Within GGA-PBEsol, Pb2SbVO6 (space group Pmm2, No. 25) (-0.5% uniaxial deformation along [010]) is found to have a density of states within about 0.2 eV of the Fermi level of 0.307 states/eV per atom, a spin polarisation near the Fermi level of 80.82 %, a largest spin moment on one atom of 1.123 μB, an energy relative to the unstrained cell of 0.252 meV/atom and a uniaxial stress, positive in tension of -0.964 GPa.

Ni3AuCu2Sn2 (space group Pm) (-2.4% biaxial strain in the (001) plane) was studied in GGA-PBEsol, where its density of states within about 0.2 eV of the Fermi level equals 0.466 states/eV per atom, its energy relative to the unstrained cell equals 6.986 meV/atom and its mean in-plane stress, positive in tension equals -1.452 GPa.

FeB-type HfSi (space group Pnma) (+1.5% biaxial strain in the (001) plane, other dimensions held) was studied in GGA-PBE, where its density of states within about 0.2 eV of the Fermi level equals 0.225 states/eV per atom.

Within LAK, Fe2Mn (space group I4/mmm, No. 139) (-1.5% uniaxial deformation along [110]) is found to have a density of states within about 0.2 eV of the Fermi level of 0.746 states/eV per atom, a mean Fermi velocity of 4.081 10⁵ m/s, a spin polarisation near the Fermi level of -63.18 % and a largest spin moment on one atom of 3.730 μB.

In2GaTe2Se (space group P3m1, No. 156) ((0001) biaxial strain, ε = -1.5%) was studied in GGA-PBEsol, where its density of states within about 0.2 eV of the Fermi level equals 0.395 states/eV per atom and its mean in-plane stress, positive in tension equals -0.926 GPa.

Within GGA-PBEsol, MgGeSb2 (space group R3m, No. 160) (fixed MgSnSb2 cell) is found to have a density of states within about 0.2 eV of the Fermi level of 0.396 states/eV per atom and a mean Fermi velocity of 3.449 10⁵ m/s.

In experiments on unstrained MnTe (NiAs type, P63/mmc), the ordered moment is 5 μB (for Mn). Within revTPSS, α-manganese(II) telluride (fixed CrTe cell) is found to have a density of states within about 0.2 eV of the Fermi level of 0.610 states/eV per atom, a mean Fermi velocity of 4.174 10⁵ m/s, a spin polarisation near the Fermi level of 7.93 % and a largest spin moment on one atom of 3.998 μB.

Within revPBE, Ag2PbGeO4 (space group P-3m1) (at 4 GPa) is found to have a density of states within about 0.2 eV of the Fermi level of 0.352 states/eV per atom.

Within r2SCAN+rVV10, MoVS4 (space group P-6m2, No. 187) is found to have a density of states within about 0.2 eV of the Fermi level of 0.140 states/eV per atom, a spin polarisation near the Fermi level of -53.79 % and a largest spin moment on one atom of 0.969 μB.

Within vdW-DF-cx, Ge2SiC (space group Pmm2, No. 25) (P = 12 GPa) is found to have a density of states within about 0.2 eV of the Fermi level of 0.131 states/eV per atom.

HgSnSTe (space group P4/mmm, No. 123) (P = 4 GPa) was studied in SCAN, where its density of states within about 0.2 eV of the Fermi level equals 0.234 states/eV per atom and its mean Fermi velocity equals 8.397 10⁵ m/s.

Within LAK, Ru6GeAs (space group R-3m, No. 166) is found to have a density of states within about 0.2 eV of the Fermi level of 1.128 states/eV per atom.

Within GGA-PBEsol, Au2Cu2InSb (space group I4mm) is found to have a density of states within about 0.2 eV of the Fermi level of 0.304 states/eV per atom, a Drude plasma energy (mean over directions) of 6.524 eV, a Drude plasma energy (in the basal plane) of 7.503 eV, a Drude plasma energy (along c) of 3.886 eV, a resistivity times mean free path, ρλ (mean over directions) of 11.92 10⁻¹⁶ Ω m² and a resistivity times mean free path, ρλ (in the basal plane) of 9.284 10⁻¹⁶ Ω m².

NaGa4 (space group I4/mmm) (-0.5% uniaxial strain along [001]) was studied in DFT-LDA, where its density of states within about 0.2 eV of the Fermi level equals 0.195 states/eV per atom, its energy relative to the unstrained cell equals 0.212 meV/atom and its uniaxial stress, positive in tension equals -0.677 GPa.

Within GGA-PBE, MoNbN2 (space group P-6m2, No. 187) is found to have a density of states within about 0.2 eV of the Fermi level of 0.481 states/eV per atom and a mean Fermi velocity of 3.694 10⁵ m/s.

CoPdNi (space group P3m1, No. 156) ((11-20) biaxial strain, ε = -1.5%) was studied in GGA-PBEsol, where its density of states within about 0.2 eV of the Fermi level equals 1.181 states/eV per atom, its mean Fermi velocity equals 3.068 10⁵ m/s, its spin polarisation near the Fermi level equals -71.77 %, its largest spin moment on one atom equals 1.790 μB, its energy relative to the unstrained cell equals 6.844 meV/atom and its mean in-plane stress, positive in tension equals -6.032 GPa.

Within GGA-PBEsol, cobalt aluminide (space group Cm, No. 8) is found to have a density of states within about 0.2 eV of the Fermi level of 0.853 states/eV per atom, a spin polarisation near the Fermi level of -23.48 % and a largest spin moment on one atom of 0.492 μB.

Within DFT-LDA, ordered Hf0.5Ti0.5N (space group P-6m2, No. 187) ((11-20) biaxial strain, ε = -3%) is found to have a density of states within about 0.2 eV of the Fermi level of 0.225 states/eV per atom.

Pb4CCl4 (space group I4/mmm, No. 139) (fixed Cd4CCl4 cell) was studied in GGA-PBE (remark: doubtful), where its density of states within about 0.2 eV of the Fermi level equals 0.287 states/eV per atom.

Within WC, Nb3MoN4 (space group Pmm2) is found to have a density of states within about 0.2 eV of the Fermi level of 0.279 states/eV per atom.

ordered Nb0.25Ta0.75Si (space group Pmmm, No. 47) was studied in r2SCAN meta-GGA, where its density of states within about 0.2 eV of the Fermi level equals 0.369 states/eV per atom.

Within GGA-PBE, GaAlNAs (space group P3m1) (+4.5% shear strain between [0001] and [1-100]) is found to have a density of states within about 0.2 eV of the Fermi level of 0.143 states/eV per atom, an energy relative to the unstrained cell of 4.392 meV/atom, a shear stress of 1.800 GPa and a mean Fermi velocity of 4.032 10⁵ m/s.

mercury(I) chloride (space group I41/amd, No. 141) was studied in r2SCAN meta-GGA (remark: doubtful), where its density of states within about 0.2 eV of the Fermi level equals 0.348 states/eV per atom.

As measured, LaFeO3 (orthorhombic perovskite, Pnma) has an ordered moment of 4.6 μB (for Fe). lanthanum orthoferrite (space group R-3c, No. 167) was studied in SCAN, where its density of states within about 0.2 eV of the Fermi level equals 0.309 states/eV per atom, its spin polarisation near the Fermi level equals -33.97 % and its largest spin moment on one atom equals 3.642 μB.

zirconium monosilicide (space group Cmmm, No. 65) was studied in GGA-PBEsol, where its density of states within about 0.2 eV of the Fermi level equals 0.471 states/eV per atom and its mean Fermi velocity equals 4.692 10⁵ m/s.

AlB2-type yttrium disilicide was studied in DFT-LDA, where its density of states within about 0.2 eV of the Fermi level equals 0.579 states/eV per atom and its mean Fermi velocity equals 6.971 10⁵ m/s.

Within GGA-PBE, MoSn2S2Se4 (space group P-3m1) is found to have a density of states within about 0.2 eV of the Fermi level of 0.216 states/eV per atom.

AuInSSe (space group R3m, No. 160) was studied in GGA-PBEsol, where its density of states within about 0.2 eV of the Fermi level equals 0.497 states/eV per atom and its mean Fermi velocity equals 5.368 10⁵ m/s.

Within r2SCAN meta-GGA, TiYAl2O6 (space group P4/mmm, No. 123) (fixed LuYAl2O6 cell) is found to have a density of states within about 0.2 eV of the Fermi level of 0.134 states/eV per atom, a spin polarisation near the Fermi level of 100 % and a largest spin moment on one atom of 1.078 μB.

B2 MgAg was studied in AM05, where its density of states within about 0.2 eV of the Fermi level equals 0.274 states/eV per atom and its mean Fermi velocity equals 12.87 10⁵ m/s.

Within PBE+D3(BJ), HfSnS3Se (space group Cm, No. 8) ((001) biaxial strain, ε = -2%) (remark: doubtful) is found to have a density of states within about 0.2 eV of the Fermi level of 0.134 states/eV per atom.

Ba2ZrNbO6 (space group P4/mmm, No. 123) was studied in DFT-LDA, where its density of states within about 0.2 eV of the Fermi level equals 0.256 states/eV per atom.